DFT results

## face-centered cubic palladium
DFT-LDA results
atomic volume: 14 Å3/atom
lab value: volume = 14.71 Å³/atom (diffraction)

## tetragonal Mn3FeNi12 (space group P4/mmm, tetragonal), +3% biaxial strain in the (001) plane
DFT-LDA results
atomic volume: 11 Å3/atom

## orthorhombic Ba2TiSnO6 (space group Pmm2, orthorhombic)
rigid-ion Morse (force field) results
remark: doubtful
atomic volume: 13 Å3/atom

## ilmenite-type manganese metastannate
DFT (PBE) results
atomic volume: 12 Å3/atom
lab value: volume = 12.02 Å³/atom (diffraction)

## orthorhombic La2PdNiGa4 (space group Amm2, orthorhombic)
revPBE results
atomic volume: 22 Å3/atom

## tetragonal WO3 (tungstic oxide) (space group P-421m, tetragonal), +2% biaxial strain in the (001) plane
DFT (PBE) results
atomic volume: 14 Å3/atom
lab value: unstrained WO3 (P21/c): volume = 13.24 Å³/atom (diffraction)

## tetragonal Fe6PdNi (space group P4/mmm, tetragonal)
DFT (PBEsol) results
atomic volume: 12 Å3/atom

## orthorhombic BaSrHf2O6 (space group Imm2, orthorhombic)
DFT (PBEsol) results
atomic volume: 14 Å3/atom

## rhombohedral Ge3Si3N8 (space group R3, rhombohedral), +2.4% biaxial strain in the (10-10) plane
MACE-MPA-0 (machine-learned potential) results
atomic volume: 11 Å3/atom

## tetragonal HfZrSi2O8 (space group I-4m2, tetragonal), +2.4% uniaxial strain along [100]
PET-MAD-S 1.6 (machine-learned potential) results
atomic volume: 11 Å3/atom

## rhombohedral CsICl2 (caesium dichloroiodide) (space group R-3m, rhombohedral)
MACE-MPA-0 (machine-learned potential) results
atomic volume: 39 Å3/atom
lab value: volume = 35.27 Å³/atom (diffraction)

## L11 NiCu
DFT (PBEsol) results
atomic volume: 11 Å3/atom

## orthorhombic Pb2NbSnO6 (space group Pmm2, orthorhombic)
MACE-MPA-0 (machine-learned potential) results
atomic volume: 16 Å3/atom

## hexagonal MgAg3 (space group P63/mmc, hexagonal)
PET-OMat-S (machine-learned potential) results
atomic volume: 18 Å3/atom
lab value: MgAg3 (Pm-3m): volume = 17.34 Å³/atom (diffraction)

## AgHF2 (space group R-3m)
r2SCAN meta-GGA results
atomic volume: 14 Å3/atom

## monoclinic GaAl (space group C2/m, monoclinic), +1% biaxial strain in the (001) plane
r2SCAN meta-GGA results
atomic volume: 17 Å3/atom